DFT results

## thorium oxysulfide (#166)
HSE06 results
calculated energy gap: 3.88 eV
measured: ThOS (P4/nmm): band gap 2.22 eV (single crystal, single-crystal optical absorption)

## BaHg2O2 (#12)
G0W0 with spin-orbit coupling results
calculated energy gap: 3.08 eV